Calculated properties

According to r²SCAN, the (11-20) surface plane of 9R Li (d_slab = 7.7 Å) has a calculated energy band gap of 0.00 eV. As measured, bulk Li (R-3m) has a band gap of 0 eV (a metal, no gap).
According to GGA-PBEsol, orthorhombic B4Fe3Ni (Pmn2_1) has a magnetic moment per atom of 0.29 μB per atom.
At the r²SCAN level, a neutral hafnium-on-titanium antisite in orthorhombic HfO4Ti (P2_12_12) (24-atom supercell) shows an average outward displacement of the defect's nearest neighbors of 0.075 Å and a max. displacement of host atoms of 0.120 Å.
At the MACE-MPA-0 (machine-learned potential) level, W substituting for Ta in VTaC2 (R-3m) (1 in 7) shows a substitutional energy of 1.48 eV.
According to GGA-PBEsol, the (10-10) surface of ZrNiAl (P-62m) (17.7 Å film) has an E_vac − EF of 3.75 eV.
At the GGA-PBE level, the (0 1 0) surface plane of orthorhombic SSeZn2 (Pmc2_1) (d_slab = 20.5 Å) shows an ionization potential (IP) of 5.71 eV.
At the HSE06@PBE level, a nanosheet of orthorhombic BrClIn2 (Amm2) (layer count 1) (remark: doubtful) shows an electron affinity (EA) of 2.31 eV.
At the r²SCAN level, a substitutional phosphorus atom in lonsdaleite (C) (P6_3/mmc) (substituted fraction x = 1/48) (remark: doubtful: it includes the strain energy of another functional's geometry) shows a substitutional energy of 6.36 eV.
At the PET-OMat-S (machine-learned potential) level, orthorhombic STe2Y2 (Amm2) shows a V/N of 34.2 A^3/atom.
According to GGA-PBE, tetragonal CNZr2 (P4/mmm) has a density of states within about 0.4 eV of the Fermi energy of 0.243 states/eV per atom.
At the HSE06@PBE level, rhombohedral GeSeSnTe (R3m) shows a calculated direct band gap of 0.271 eV.
At the r²SCAN+rVV10 level, a lanthanum-for-barium substitution in rock salt BaS (x_La = 25%) (remark: doubtful) shows a total spin moment per cell of 0.248 μ_B and a maximum site-projected spin moment of 0.075 μ_B.
At the GGA-PBEsol level, the (1 0 0) surface plane of orthorhombic AsB3Sb2 (Imm2) (d_slab = 3.6 Å) shows an electron affinity (EA) of 4.21 eV.
At the MACE-MPA-0+D3(BJ) (machine-learned potential) level, the (1 0 1) surface plane of reidite (O4SiZr) (d_slab = 12.9 Å) shows a specific surface energy of 1.74 J m⁻².
According to HSE06@PBE, a sheet of Sb2SeTe2 (R3m) (2 layers) (remark: doubtful) has an ionization potential (IP) of 5.33 eV.
At the LDA level, the (0001) surface plane of trigonal TiW2 (P-3m1) (d_slab = 11.0 Å) shows a density of states within about 0.2 eV of the Fermi energy of 1.131 states/eV per atom.
At the PET-OMAD-S (machine-learned potential) level, W2GeSi3 (Amm2) shows a ΔEf of -0.32 eV per atom.
According to HSEsol, the (0 0 1) surface plane of tetragonal BeO (P4_2/mnm) (d_slab = 6.7 Å) has an electron affinity (EA) of 1.35 eV. When BeO (P63mc) is measured, the electron affinity is 1.5 eV.
According to PET-OMat-S (machine-learned potential), hexagonal Cl3Gd (P6_3/m) has a V/N of 25.3 A^3/atom. Measurements on it find a volume of 24.09 Å³/atom (diffraction).
At the GGA-PBEsol level, neutral interstitial aluminum in trigonal AlInN2 (P3m1) (vs. pure elements, 36 atoms/cell) shows an energy of formation of 3.92 eV.
At the GGA-PBE level, the (001) surface of Fe2N (Pbcn) (7.1 Å film) shows a magnetic moment per atom of 1.17 μB per atom.
According to PBE+D3(BJ), Ga4Te2SeS (Cm) has a ΔEf of -0.46 eV per atom.
At the GGA-PBEsol level, an arsenic-for-silicon substitution (site 1 of 2) in hR6-CaSi2 (substituted fraction x = 1/16) (remark: doubtful) shows a substitutional energy of 0.24 eV.
At the HSE06 level, trigonal Al2GaNP2 (P3m1) shows a calculated widest gap in the density of states around EF of 0.205 eV and a calculated energy gap between occupied and unoccupied states of 0.205 eV.
At the GGA-PBE level, a neutral niobium-on-cobalt antisite in C15 Co2Nb (24-atom supercell) shows a density of states within about 0.4 eV of the Fermi energy of 1.451 states/eV per atom and a maximum site-projected spin moment of 0.002 μ_B.
At the WC level, the (1 0 0) surface plane of tetragonal As2In5P3 (I-4m2) (d_slab = 4.3 Å) (remark: doubtful: it includes the strain energy of another functional's geometry) shows a specific surface energy of 0.53 J m⁻².
According to r²SCAN, tetragonal Br4Cd3F2 (I4/mmm) (remark: doubtful: it includes the strain energy of another functional's geometry) has a ΔEf of -1.44 eV per atom.
At the LDA level, orthorhombic Si4TaTi (F222) shows a density of states within about 0.4 eV of the Fermi energy of 0.279 states/eV per atom.
According to MACE-MPA-0 (machine-learned potential), trigonal CNTiW (P3m1) has a GH of 75.71 GPa, a Hill Young's modulus EH of 209.2 GPa, a stiffness matrix element C11 of 502.7 GPa, a stiffness matrix element C12 of 199.6 GPa, a stiffness matrix element C13 of 179.7 GPa and a stiffness matrix element C33 of 524.9 GPa.
According to PW91, hexagonal Al2GaN3 (P6_3mc) has a calculated widest gap in the density of states around EF of 3.051 eV and a calculated energy gap between occupied and unoccupied states of 3.051 eV. Experiment gives Al2GaN3 (alloy, P63mc) a band gap of 4.87 eV (film, optical transmittance and reflectance).
At the r²SCAN level, the (0 1 0) surface plane of monoclinic B2FeNi (P2_1/m) (d_slab = 6.0 Å) (remark: doubtful: it includes the strain energy of another functional's geometry) shows a specific surface energy of 3.11 J m⁻².
According to MACE-MPA-0 (machine-learned potential), rhombohedral NbO3Sr (R-3m) has a V/N of 13.6 A^3/atom. In experiments on NbO3Sr (Pnma), the volume is 13.07 Å³/atom (diffraction).